Computed values

r²SCAN run on Ca2RuSi2 in Immm, No. 71 finished: bulk modulus = 80 GPa
r²SCAN run on LuAgSb2 (104) in P4/nmm, No. 129 finished: work function = 4.25 eV
r2SCAN+rVV10 run on rock-salt MgSe finished: bulk modulus = 68 GPa; vs experiment: bulk modulus = 62.8 GPa (powder, energy-dispersive X-ray diffraction under pressure)
HSE run on Pb2AuI7 in P-1, No. 2 finished: computed band gap = 1.42 eV
the study of adsorption in the RPA (on RPBE's orbitals and r2SCAN+rVV10's structures) run on MgCdO2 (10-14) in R-3m, No. 166, sites: 1 finished: adsorption energy of H2O in the RPA = -0.60 eV
r²SCAN run on Hf4GaC2 (130) in Cmcm, No. 63 (remark: on (130), next to Hf) finished: barrier to splitting adsorbed H2O in r2SCAN = 0.22 eV, transition-state energy for splitting H2O in r2SCAN = -0.814 eV
r2SCAN+rVV10 run on KGe3Te4 in Cmmm finished: volume = 28.5 Å³ per atom
r²SCAN run on Ti6BAs2 in P-62m, No. 189 finished: density = 5.59 g/cm³, energy above competing phases = -45 meV/atom, cohesive energy = 5.33 eV/atom, states at Fermi level = 0.35 per eV per atom
r2SCANh run on Ag8Ga8TeSe7S8 in P1, No. 1 finished: volume = 23.4 Å³ per atom
r2SCAN+rVV10 run on Be2Ge2AsP3 in C2, No. 5 finished: volume = 17.9 Å³ per atom
r²SCAN run on Sc3PdCu8 in R-3m, No. 166 finished: bulk modulus = 130 GPa
r²SCAN run on W15CoB16 (331) in C2, No. 5, without spin polarization finished: surface energy = 2.62 J/m²
r²SCAN run on HfGeTe3 in Pnma, (001) surface finished: ionization energy = 4.77 eV
r²SCAN run on SrCu3Al5 in Cmcm, No. 63 finished: bulk modulus = 84 GPa
r²SCAN run on spinel CdGa2O4 in Fd-3m finished: magnetic moment = 0.00 μB per atom
HSEsol run on CaIn2O4 in Pnma finished: volume = 12.2 Å³ per atom
r²SCAN run on Zr4InN2 in Cmcm, (130) surface finished: work function = 3.58 eV
r²SCAN run on ScHf3N4 in Cmmm, No. 65 finished: computed band gap = 0.00 eV
HSE run on Na3AlP2 in Ibam, No. 72 finished: computed band gap = 2.21 eV
r²SCAN run on Ca2Pd2In in C2/c finished: mean energy of a set of vacancies = 1.44 eV
r²SCAN run on Gd2Sn2O7 in Fd-3m finished: largest atomic moment = 6.85 μB, magnetisation = 0.00 T, lead of parallel spins over the best other order = -3 meV per magnetic atom; vs experiment: ordered moment = 6 μB (pyrochlore, for Gd, 0.1 K, powder neutron diffraction)
r²SCAN run on Y11Mg9Co4 in Cmmm, No. 65 finished: bulk modulus = 48 GPa
G₀W₀@r2SCAN (with r2SCAN's spin-orbit coupling added) run on CaCd4Te5 in P3m1 finished: computed least direct gap by G0W0 with spin-orbit coupling = 1.69 eV, computed excess of the least direct gap over the band gap by G0W0 with spin-orbit coupling = 0.00 eV
r2SCAN+rVV10 run on TbBr3 in P63/mmc, No. 194 finished: volume = 37.6 Å³ per atom
r²SCAN run on Pt31AuS32 in Immm finished: formation energy = -0.53 eV per atom
r2SCAN+rVV10 run on LiSnTe2 in C2/c finished: elongation of the equilibrium shape = 1.08, flatness of the equilibrium shape = 1.02, share of the equilibrium shape on its main form of face = 31 %, mean surface energy of the equilibrium shape = 0.393 J/m², formation energy of a 5 nm particle = -0.481 eV per atom, sphericity of the equilibrium shape = 0.93
r2SCAN+rVV10 run on La7Ru3 in Pnma, (071) surface finished: work function = 2.98 eV
r²SCAN run on HfCrAl6 in P4/mmm, No. 123 finished: largest atomic moment = 2.78 μB, magnetisation = 0.00 T, size of the spin polarisation at Fermi level = 0.00 %, lead of parallel spins over the best other order = -5 meV per magnetic atom
HSE06, as a correction to r2SCAN+rVV10 run on InGa2AlO6 (100) in C2/m, No. 12 finished: ionisation energy by HSE06 = 7.67 eV, electron affinity by HSE06 at the most stable face = 3.58 eV
HSE run on Pr3NSe3 in Pnma, No. 62 (remark: 4f levels left out) finished: computed least direct gap = 1.68 eV
r²SCAN run on Al2CTe (103) in I-42d, No. 122 finished: surface energy = 1.12 J/m²
r²SCAN run on Na2Mg2C12O12·2H2O in P21/c, No. 14 finished: formation energy = -1.23 eV per atom